Computed values

51R-SiC (R3m); mBJ; computed minimum direct energy gap 4.091 eV [measured: SiC (3C, F-43m): smallest direct gap = 6.0 eV (298 K)]
rutile HfO2 (P42/mnm); PW91; atomic volume 13 A^3/atom [measured: HfO2 (P21/c): volume = 11.53 Å³/atom (diffraction)]
rhombohedral B₆N₅As (R32, no. 155), pressure: 3 GPa; rev-vdW-DF2; directionally averaged hole effective mass (harmonic mean) 0.462 m₀
hexagonal tantalum ruthenium nitride (TaRuN₂) (P-6, no. 174); GGA-PBE; atomic volume 11 A^3/atom
Au2NiIn (Pmmm); revTPSS (remark: doubtful: it includes the strain energy of another functional's geometry); formation enthalpy -0.1 eV atom⁻¹
trigonal Ga₄TeSe₃ (P3m1, no. 156), (0001) in-plane biaxial strain of -1%; PBE+D3(BJ); lattice strain Δd/d0 of the (0001) planes 0.529 %
hexagonal W₃Mn₃Pt₂ intermetallic (P-6m2, no. 187), (11-20) in-plane biaxial strain of -3%; DFT-LDA; computed bandgap energy 0.0 eV
aluminum nitride (AlN), (11-20) in-plane biaxial strain of -4.5%; rSCAN; atomic volume 10 A^3/atom [measured: unstrained AlN (P63mc): volume = 10.43 Å³/atom (diffraction)]